crystal & space group & case & method & remark & result & observed \\
\hline
Hf$_{3}$N$_{6}$NbTi$_{2}$ & Amm2 & +3.38% shear strain between [001] and [010] & PET-OMat-S (machine-learned potential) & - & energy relative to the unstrained structure 5.839 meV per atom; shear stress component 5.188 GPa & - \\
VFeC & P3m1 & +0.8% uniaxial strain along [0001] & revPBE & - & net spin moment 0.46 μB/atom & - \\
Mo2SSe3 & - & sheet, -1.5% biaxial strain in its plane & PBE0@PBE & doubtful & IP 6.11 eV & - \\
ordered Na$_{0.75}$Li$_{0.25}$I & P-43m & - & PBEsol & - & directional harmonic mean hole mass ⟨1/m$_{h}$*⟩⁻¹ 1.343 m₀ & - \\
GeScInSe4 & I-4m2 & ε_[001] = -1%, uniaxial & PBEsol & - & average transverse strain 0.158 % & - \\
HfVO4 & P21 & - & PBE & - & E$_{f}$ -2.86 eV per atom & - \\
In2PAs & P-4m2 & - & PET-OMAD-S (machine-learned potential) & - & volume per atom 26.8 A^3/atom & - \\
Al$_{2}$NP & R3m & - & LDA & - & E$_{f}$ -0.79 eV per atom & - \\
ordered ZnTe$_{0.75}$S$_{0.25}$ & P1 & - & HSE06 & - & computed band gap 1.63 eV & - \\
AlMgO$_{4}$Sc & R3m & on the lattice of CdScAlO4 & PBEsol & - & average nearest-neighbour interatomic distance 2.026 Å; mean Mg-site bond distance (CN = 4) 2.043 Å & - \\
CoInNi & P3m1 & +3% biaxial strain in the (0001) plane, other dimensions held & SevenNet-l3i5 (machine-learned potential) & - & energy relative to the unstrained structure 23.27 meV per atom; half-trace of the in-plane stress tensor (compression negative) 8.272 GPa & - \\
ClO$_{4}$Tl & F-43m & +1.5% biaxial strain in the (001) plane & PBE & doubtful & directional harmonic mean hole mass ⟨1/m$_{h}$*⟩⁻¹ 3.574 m₀ & - \\
NbGaBi & Cc & - & PET-OMat-S (machine-learned potential) & - & VRH shear modulus G 41.64 GPa; Young's modulus (Voigt–Reuss–Hill average) 107.7 GPa; Voigt-Reuss-Hill Poisson ratio ν$_{VRH}$ 0.293; polycrystalline longitudinal sound velocity 3.912 km s⁻¹; polycrystalline shear wave velocity 2.115 km s⁻¹; Debye temperature Θ$_{D}$ from the average sound velocity 250.4 K & - \\
MnS (manganese(II) sulfide) & P6$_{3}$/mmc & at 9 GPa & PBE & doubtful & Fermi-surface average of v$_{F}$ 2.640 10⁵ m/s & - \\
Li$_{3}$NbNi$_{2}$O$_{6}$ & C2/m & - & PBE+U & - & net spin moment 0.00 μB/atom & - \\
ordered Sr$_{0.5}$Ca$_{0.5}$Mg$_{2}$ & P6$_{3}$mc & -3% biaxial strain in the (0001) plane & PBEsol & - & electronic DOS in a window of about ±0.4 eV centered on the Fermi energy 0.753 states/eV per atom; energy relative to the unstrained structure 9.855 meV per atom; half-trace of the in-plane stress tensor (compression negative) -1.799 GPa & - \\
GeLiNbO$_{5}$ & Pnma & -1.5% uniaxial strain along [100] & PBE & - & lattice parameter a 7.742 Å; lattice constant b 6.785 Å; cell length c 7.650 Å; density ρ 4.173 g/cm³; average nearest-neighbour interatomic distance 1.812 Å; shortest O nearest-neighbour distance 1.760 Å & GeLiNbO5 (Pnma): a = 7.738, b = 6.706, c = 7.512 Å (diffraction, on the paper's own axes) \\
Pt4Ni2Ge3 & Amm2 & - & LDA & doubtful & electronic DOS in a window of about ±0.2 eV centered on the Fermi energy 0.312 states/eV per atom & - \\
ordered TiGaSn$_{0.5}$Ge$_{0.5}$ & P4mm, No. 99 & uniaxial [110] strain of -1% & SevenNet-l3i5 (machine-learned potential) & - & volume per atom 17.9 A^3/atom & - \\
HfGeO4 & Cmmm & +3% biaxial strain in the (001) plane & PBE & - & energy relative to the unstrained structure 21.85 meV per atom; half-trace of the in-plane stress tensor (compression negative) 9.706 GPa & - \\
CN$_{3}$RuTaV$_{2}$ & P3m1 & - & PET-OMAD-S (machine-learned potential) & without LO-TO splitting & highest-frequency Γ mode without LO–TO splitting 703 cm⁻¹ & - \\
NbSe$_{5}$Ta & Amm2 & - & PBE & - & volume per atom 29.2 A^3/atom & - \\
BiO$_{3}$Ru & Pm-3m & - & r2SCAN & - & net spin moment 0.22 μB/atom & - \\
S$_{4}$SnTi & P-4m2 & - & PBEsol & - & density ρ 4.150 g/cm³; average nearest-neighbour interatomic distance 2.439 Å; lattice parameter a 4.224 Å; cell length c 6.613 Å; mean Sn-site bond distance (CN = 4) 2.511 Å & - \\